First-principles data

SnPSe3 (space group P21/c), -3% uniaxial strain along [100] by DFT (LDA) => calculated band gap 1.08 eV; vs measured: unstrained SnPSe3 (P21/c): band gap 1.73 eV (single crystal)
La2CoSnO6 (space group Fm-3m, #225), at a pressure of 10 GPa by WC => calculated band gap 0.00 eV
Cr3P (space group I-42m, #121) by DFT-PBE => calculated band gap 0.00 eV
Li2SnCl6 (space group Fm-3m) by HSE06@PBE => calculated band gap 3.54 eV
LiZnBiS4 (space group I-4, #82), at a pressure of 0.5 GPa by PW91 => calculated band gap 0.64 eV
ordered CuIn0.5Ga0.5O2 (space group P-3m1, #164) by DFT-PBEsol => calculated band gap 0.46 eV
WMo2S6 (space group Cm, #8), under uniaxial strain of +0.75% in the [010] direction by HSE06@PBE => calculated band gap 1.30 eV
Al2SeS (space group P3m1), +0.8% biaxial strain in the (0001) plane by DFT-HSE06 => calculated band gap 1.95 eV
β-Y2Si2O7 (space group C2/m, #12), uniaxially strained by +3% along [001], zero transverse strain by HSE06@PBE => calculated band gap 6.62 eV
TiO2 (space group P3_121, #152) by mBJ => calculated band gap 4.17 eV; vs measured: TiO2 (phase not stated): band gap 3.2 eV
TaMoCSi (space group R3m, #160), (0001) biaxial strain, ε∥ = +1.6%, ε⊥ = 0 by DFT (LDA) => calculated band gap 0.00 eV
ordered YGa0.5Al0.5N2 (space group P3m1, #156), at a pressure of 3 GPa by r2SCAN+rVV10 => calculated band gap 1.57 eV
ordered Hf0.25Zr0.75S2 (space group P1, #1) by PBE0@PBE => calculated band gap 2.42 eV
2H-ScCuO2 by GW (G0W0@PBE) => calculated band gap 3.53 eV; vs measured: ScCuO2 (phase not stated): optical gap 3.3 eV
clinopyroxene MgGeO3 (space group C2/c) by HSE06@PBE => calculated band gap 4.31 eV; vs measured: MgGeO3 (Pbca): optical gap 5.68 eV (polycrystal, 295 K, diffuse reflectance)
cubic BaZrO3 (space group Pm-3m, #221), at a pressure of 1.5 GPa by HSE03 => calculated band gap 4.46 eV; vs measured: BaZrO3 (perovskite, Pm-3m) at ambient pressure: band gap 5.0 eV (powder, optical spectroscopy)
ordered Sn0.75Si0.25O2 (space group Cmmm, #65), (100) biaxial strain, ε∥ = +3%, ε⊥ = 0 by GLLB-SC => calculated band gap 2.36 eV
Lu2NbVO8 (space group I-4) by HSE03 => calculated band gap 4.06 eV
ordered Hf0.5Zr0.5Se2, nanosheet, uniaxial Δa/a0 = -1.5%, with a the shortest lattice vector by DFT (LDA) => calculated band gap 0.18 eV
CaPbSn2O6 (space group Amm2, #38), at a pressure of 8 GPa by LAK => calculated band gap 2.79 eV
K2NiZrO4 (space group F-43m, #216) by DFT-PBE => calculated band gap 0.00 eV
ordered Si0.5Ge0.5 (space group Cm, #8), +1.5% [001]/[010] shear strain by HSE06@PBE => calculated band gap 1.00 eV; vs measured: Si0.5Ge0.5 (alloy, amorphous): optical gap 1.43 eV (film, hydrogenated a-Si,Ge:H, about 50 at.% Ge, magnetron sputtered, Tauc plot)
galena (PbS) by GW (G0W0@PBE) => calculated band gap 0.49 eV; vs measured: band gap 0.4 eV (galena)
4H-SiC (space group P6_3mc, #186) by DFT-PBE => calculated band gap 2.22 eV; vs measured: band gap 3.2 eV (4H, scanning tunnelling spectroscopy)